Calculated properties

With DFT (r2SCAN), we obtain for CoAsTe [#198] a hole mass (harmonic mean over directions) of 0.333 m_e.
With HISS, we obtain for Co3Ga2SnGe [#15] (remark: doubtful: it includes the strain energy of another functional's geometry) an energy of mixing from Co3Ga2Ge2 and Co3Ga2Sn2 in the Immm structure of -50.93 meV/atom.
With hybrid DFT (HSE06), we obtain for a nanosheet of PbGeI4 [#12] (number of layers: 1) a computed smallest direct gap of 3.376 eV.
Calculations on Co-site Ni (Ni_Co) in Heusler NbCo2Al [#225] (1 of 16 replaced) with HSEsol yield a density of states within about 0.4 eV of the Fermi level of 0.138 states/eV per atom, a spin polarisation near the Fermi level of 72.27 %, a net spin moment of the cell of 17 μB and a largest spin moment on one atom of 1.492 μB.
With r²SCAN+SOC, we obtain for C-site B (B_C) (next to 4 Ge) in Ge6Si5C3 [#8] (1 of 6 replaced) (remark: doubtful: it includes the strain energy of another functional's geometry) a substitution energy of -1.04 eV.
Calculations on FeB-type zirconium monogermanide(001) (film thickness 10.7 Å) with hybrid DFT (HSE06) yield a density of states within about 0.2 eV of the Fermi level of 0.371 states/eV per atom.
With DFT-PBEsol, we obtain for a film, in (11-20) orientation, of TiMoC (ca. 8 Å thick) a computed band gap of 0.00 eV.
Calculations on a neutral Hg vacancy (site 4 of 4) in MgHg4SeTe4 [Imm2] (30-atom cell) with hybrid DFT (HSE06) yield a computed widest gap near the Fermi level of 0.616 eV and a computed gap between filled and empty levels of 0.000 eV.
Calculations on Rh-site Pt (Pt_Rh) (site 3 of 3) in LaRh3 [#12] (1 of 27 replaced) with DFT (r2SCAN) yield a density of states within about 0.4 eV of the Fermi level of 0.908 states/eV per atom.
With hybrid DFT (HSE06), we obtain for a neutral Sn vacancy (site 3 of 3) in Sn5STe4 [C2/m] (30-atom cell) a computed widest gap near the Fermi level of 0.438 eV and a computed gap between filled and empty levels of 0.000 eV.
With DFT (r2SCAN), we obtain for La4Ni3Sb8 [#42] a lattice constant a of 8.823 Å, a lattice constant b of 8.823 Å and a lattice constant c of 20.11 Å.
Calculations on the (100) surface of NbPt2 [Immm] (4.2 Å film) with hybrid DFT (HSE06) (remark: doubtful: it includes the strain energy of another functional's geometry) yield a surface energy of 2.50 J/m².
Calculations on a neutral Sc vacancy (V_Sc) (4-fold site) in YSc4CuS8 [#160] (28-atom simulation cell, with respect to the elemental phases) with DFT-PBEsol yield a formation energy of 6.82 eV.
With HSE12s, we obtain for a film, in (001) orientation, of Zr3Au2Zn4 (thickness ≈ 14 Å, indexed as {10-11} in the underlying hexagonal cell, Mg substituted for the outermost Zn) a work function of 3.65 eV.
With rVV10, we obtain for ordered SnPtS1.5Se2.5 [#156] a lattice constant a of 3.806 Å and a lattice constant c of 22.08 Å.
Calculations on Cr-site Fe (Fe_Cr) in CrCuAl2 [#123] (1 of 8 replaced) with hybrid DFT (HSE06) yield a density of states within about 0.4 eV of the Fermi level of 0.276 states/eV per atom, a spin polarisation near the Fermi level of -1.91 %, a net spin moment of the cell of 26.86 μB and a largest spin moment on one atom of 3.567 μB.
Calculations on the (10-10) surface of Sc3Ir2Co [P-3m1] (11.6 Å film) with hybrid DFT (HSE06) (remark: doubtful) yield a work function of 3.30 eV.
With hybrid DFT (HSE06), we obtain for the (100) surface of LiBaGaP2 [C2/m] (21.6 Å film) a surface energy of 0.91 J/m².
Calculations on MgAl2GeO6(001) [#15] (film thickness 10.0 Å) with DFT (r2SCAN) (remark: doubtful: it includes the strain energy of another functional's geometry) yield a surface energy of 1.15 J/m².
Calculations on Rh-site Cr (Cr_Rh) in L12 TaRh3 (1 of 24 replaced) with DFT (r2SCAN) (remark: doubtful) yield a net spin moment of the cell of 2.64 μB.
Calculations on ordered In0.6Al0.4As [#12] with hybrid DFT (HSE06) (remark: doubtful: it includes the strain energy of another functional's geometry) yield a formation energy of -0.15 eV per atom.
With DFT-PBEsol, we obtain for the (110) surface of V5Mo3 [P4/mmm] (10.7 Å film) a surface energy of 2.85 J/m².
Calculations on the (001) surface of CaCu4P2 [P42/mnm] (3.7 Å film) with DFT-PBEsol yield an ionization potential of 4.11 eV.
Calculations on trirutile-type MgBi2O6(001) (film thickness 4.9 Å) with HISS+SOC yield a computed smallest direct gap of 3.567 eV. Measurements on bulk MgBi2O6 (trirutile, P42/mnm) find a band gap of 1.61 eV.
With DFT (r2SCAN), we obtain for ordered K0.5Li0.5CuCl2(001) [#23] (film thickness 12.0 Å) a computed smallest direct gap of 2.694 eV.
With hybrid DFT (HSE06), we obtain for Cu-site Cr (Cr_Cu) in beta-CuCNS [#186] (1 of 8 replaced) a computed widest gap near the Fermi level of 2.566 eV, a computed gap between filled and empty levels of 2.566 eV, a net spin moment of the cell of 5 μB and a largest spin moment on one atom of 4.062 μB. When undoped CuCNS (P63mc) is measured, the band gap is 3.6 eV.
Calculations on MnCo [#164] with DFT-PBEsol yield a density of states within about 0.2 eV of the Fermi level of 1.525 states/eV per atom and a mean Fermi velocity of 2.418 10⁵ m/s.
Calculations on Sc-site Zr (Zr_Sc) (site 2 of 3) in ordered YSc1.5Al0.5N3 [#5] (1 of 12 replaced) with MS0 (remark: doubtful: it includes the strain energy of another functional's geometry) yield a substitution energy of 0.14 eV.
Calculations on Sn-site Y (Y_Sn) in hexagonal Ni3Sn (1 of 6 replaced) with DFT (r2SCAN) yield a substitution energy of -0.05 eV.
Calculations on Ag2Al(010) [#11] (film thickness 8.9 Å) with HISS yield a work function of 4.13 eV.
Calculations on S substituting for Sb (site 6 of 7) in In2Al6AsSb7 [P3m1] (1 in 28) with r²SCAN+rVV10 (remark: doubtful: the moment doesn't fit the electron count, so bands are partly filled on this k-mesh) yield a net spin moment of the cell of 0.556 μB and a largest spin moment on one atom of 0.037 μB.
Calculations on GaAl2N2As [#1] with v2-sregTM yield a density of states within about 0.4 eV of the Fermi level of 0.056 states/eV per atom.